Simulation summary

evGW@r2SCAN gives MgSe (P42/mnm) a computed lowest direct band-gap energy E<sub>dir</sub> of 4.898 eV. In experiments on MgSe (zinc blende, F-43m), the band gap is 4.05 eV (300 K). hybrid DFT (HSE06) predicts that Ba2 La1 S3 (P-3m1) has a mean atomic volume of 30 A^3/atom. r2SCAN+SOC predicts that Cs1 Fr3 H4 Pt2 (Amm2) has a mean atomic volume of 27 A^3/atom. DFT-PBEsol predicts that As3 Na1 (R-3m) has a mean atomic volume of 33 A^3/atom. DFT (r2SCAN) gives Cd1 O3 Sr2 (Immm) (remark: without LO-TO splitting) a top zone-centre optical mode of 405 cm⁻¹. WC predicts that Al3 Hf2 Pd1 (R-3m) (remark: doubtful: it includes the strain energy of another functional's geometry) has a formation energy from the elements of -0.6 eV atom⁻¹. PET-MAD-S 1.6+D3(BJ) (machine-learned potential) predicts that Bi1 Sb2 Sc1 Se2 Te4 (Pm) has a mean atomic volume of 31 A^3/atom. HSE12s predicts that SrAg2Ga2 (I4/mmm) has a computed energy band gap of 0.0 eV. DFT (r2SCAN) predicts that Hf1 Ni6 Sc3 Zr2 (C2/m) (biaxial ε<sub>∥</sub> = -1%, (001) plane) has a lowest zone-center optical phonon frequency (negative if imaginary) of 21.97 cm⁻¹. DFT-PBEsol gives Ga2 Se4 Zn1 (P-42m) a mean atomic volume of 23 A^3/atom. DFT-PBEsol predicts that SiO2 (C2) (+0.75% uniaxial strain along [100]) (remark: without LO-TO splitting) has a top zone-centre optical mode of 1171 cm⁻¹. Experiment gives unstrained SiO2 (rutile (stishovite), P42/mnm) a highest zone-centre phonon of 967 cm⁻¹ (Raman scattering). r2SCAN+D3(BJ) predicts that AsNS2F6 (C2/m) has a lowest zone-center optical phonon frequency (negative if imaginary) of 57.78 cm⁻¹. hybrid DFT (HSE06) gives Ba2 Cd1 O3 (P-3m1) a computed energy band gap of 3.2 eV. BLYP predicts that Al4 N2 P1 Sb1 (Pm) (under uniaxial strain of +1.5% in the [001] direction) has a computed energy band gap of 0.0 eV. PET-OMat-S (machine-learned potential) gives C2 Si1 Zr1 (P6<sub>3</sub>mc) a lowest zone-center optical phonon frequency (negative if imaginary) of 52.88 cm⁻¹. optB88-vdW predicts that Cd1 I4 Zn1 (P222<sub>1</sub>) has a formation energy from the elements of -0.9 eV atom⁻¹. RS-DDH predicts that Fr2TlInI6 (Fm-3m) has a computed lowest direct band-gap energy E<sub>dir</sub> of 2.775 eV. MS1 gives HfTiMoZn (F-43m) a mean atomic volume of 17 A^3/atom. r2SCAN+D4 gives 3C-SiC (F-43m) (+1.5% shear strain between [110] and [001]) a static k value of 10. As measured, unstrained SiC (3C, F-43m) has a static permittivity of 9.7 (300 K). DFT-PBEsol predicts that Sc6RuP2 (P-62m) has a lowest zone-center optical phonon frequency (negative if imaginary) of 63.79 cm⁻¹. optB86b-vdW predicts that Cd3 Hg2 S5 (R3m) (under uniaxial strain of -3% in the [0001] direction, other dimensions fixed) has a computed energy band gap of 0.2 eV. DFT-PBEsol gives Al2 Ga1 W1 (I4/mmm) a formation energy from the elements of -0.1 eV atom⁻¹. DFT-PBEsol predicts that Ag2 Al1 Cu1 (P4mm) has a directionally averaged resistivity–mean free path product of 9.864 10⁻¹⁶ Ω m², a product of resistivity and electron mean free path in the ab plane of 9.356 10⁻¹⁶ Ω m², a c-axis resistivity scaling figure of merit (ρ<sub>0λ</sub>) of 11.07 10⁻¹⁶ Ω m², a Hill-averaged Poisson ratio of 0.366, a speed of sound (longitudinal, polycrystalline) of 4.506 km/s and a speed of sound (shear waves, polycrystal) of 2.069 km/s. PBEsol+DMFT predicts that BaNi2P2 (I4/mmm) (+2.4% biaxial strain in the (001) plane) has a largest paramagnetic-state d-shell local moment at long times of 0.070 μ_B, a highest instantaneous on-site magnetic moment of the d electrons of 1.004 μ_B and a mass enhancement m*/m of 1.186. PET-OMat-S (machine-learned potential) predicts that Mo1 Pt1 (P4/mmm) (remark: without LO-TO splitting) has a top zone-centre optical mode of 176 cm⁻¹. DFT (LDA) predicts that Cs1 Se1 Te1 Y1 (R3m) has an electron band mass of 0.47 mₑ. HISS+SOC gives Cl2 Cs2 I2 Sn1 (I4/mmm) (+1.6% biaxial (100) strain at constant perpendicular cell length) a computed energy band gap of 2.2 eV. Measurements on unstrained Cl2 Cs2 I2 Sn1 (I4/mmm) find an optical gap of 2.62 eV. rVV10 predicts that Cl4 Fe1 (Cmmm) has a computed energy band gap of 0.5 eV. DFT (r2SCAN) predicts that Cl6 Cs2 Pu1 (P-3m1) (+2.4% biaxial (11-20) strain at constant perpendicular cell length) has a total magnetic moment per atom of 0.4 μ_B/atom. DFT-PBEsol predicts that Al2 N4 Sn1 Zn1 (I-4) has a computed lowest direct band-gap energy E<sub>dir</sub> of 1.708 eV. DFT-PBEsol predicts that In1 N2 Sc1 (C2/m) has a formation energy from the elements of -0.9 eV atom⁻¹. DFT-PBEsol predicts that Er1 Nb1 Si1 (P4/nmm) has a total magnetic moment per atom of 0.8 μ_B/atom.